Li<sub>2</sub>ZnC<sub>2</sub>O<sub>6</sub> [P-1] by DFT (r2SCAN) => volume 9.4 Å³ per atom
Ca3SiH2 [Cmcm] by DD-r2SCANH => excess of the least direct gap over the band gap by DD-r2SCANH 0.00 eV
ZnRh [Pm-3m] by DFT (r2SCAN) => shear modulus 84 GPa, Young's modulus 220 GPa
CoBiSr<sub>2</sub>O<sub>6</sub> [P-1] by DFT (r2SCAN) => density 6.81 g/cm³, energy above competing phases 77 meV/atom, cohesive energy 4.70 eV/atom
KNO<sub>3</sub> [R3m] by DFT (r2SCAN) => volume 15.1 Å³ per atom [experiment: volume 15.53 Å³/atom (298 K, diffraction)]
InBiO<sub>3</sub> [R-3] by r2SCAN+rVV10 => bulk modulus 59 GPa
MgHAsO<sub>4</sub> [P2/c] by r2SCAN+D3 => calculated band gap 4.02 eV
VNa<sub>3</sub>O<sub>4</sub> [R3m] by r2SCAN+rVV10 => density 3.11 g/cm³, cohesive energy 4.77 eV/atom [experiment: VNa3O4 (cubic): density 2.722 g/cm³]
GaCo<sub>5</sub>Fe<sub>4</sub> [R-3m] by DFT (r2SCAN) => net magnetic moment 2.00 μB per atom
OsSbAs [Pmn2<sub>1</sub>] by hybrid DFT (HSE06) => calculated band gap 1.08 eV
NaPF<sub>6</sub> [R-3] by DFT (PBE) => density 2.38 g/cm³, energy above competing phases -110 meV/atom, cohesive energy 4.16 eV/atom [experiment: NaPF6 (Fm-3m): density 2.369 g/cm³ (298 K)]
ZrNCl [R-3m] by r2SCAN+rVV10 => volume 17.3 Å³ per atom [experiment: volume 17.29 Å³/atom (diffraction)]
Ag<sub>3</sub>PS<sub>4</sub> [Pmn2<sub>1</sub>] by r2SCANh => calculated band gap 2.20 eV [experiment: band gap 2.43 eV (powder, diffuse reflectance)]
Li9Fe5O14 [P1] by r2SCAN+U => volume 8.5 Å³ per atom
Ag<sub>2</sub>TeCl<sub>6</sub> [P-31m] by a fit to the RPA's screening (on r2SCAN's bands) => inverse range of the screening 1.22 Å⁻¹
Na2CuAlAs2 [Ibam] by an optimally tuned hybrid (PBE-based, with a spin-orbit correction) => calculated excess of the least direct gap over the band gap, by the optimally tuned hybrid 0.00 eV
Ni5Os3Ta4Te8 [P1] by r2SCAN+rVV10 => net magnetic moment 0.00 μB per atom
Os<sub>2</sub>SrO<sub>6</sub> [R32] by DFT (r2SCAN) => largest atomic moment 0.96 μB, magnetisation 0.00 T
AlFeLiSi [F-43m] by DFT (r2SCAN) => bulk modulus 104 GPa
CaAg<sub>2</sub>KTe<sub>4</sub> [I4mm] by DFT (r2SCAN) => formation energy -0.78 eV per atom
K2NiF4-type NiLa<sub>2</sub>O<sub>4</sub> by r2SCAN linear response, Monte Carlo => Néel temperature by linear response 258 K [experiment: NiLa2O4 (orthorhombic Bmab, Cmce): Néel temperature 327 K (oxygen excess near zero, sample dependent)]
Be<sub>2</sub>Mn [Fd-3m], no spin by DFT (r2SCAN) => bulk modulus 200 GPa
VFeO<sub>3</sub> [R-3], double counting: following, kelvin: 600 by PBEsol+DMFT at 600 K => magnetic ions' share of the states at the poorer edge of the gap by DMFT, taken as 0 if there is no gap or a wide band sets it 75 %
Be<sub>2</sub>KCsO<sub>3</sub> [Cm] by r2SCAN+rVV10 => volume 16.3 Å³ per atom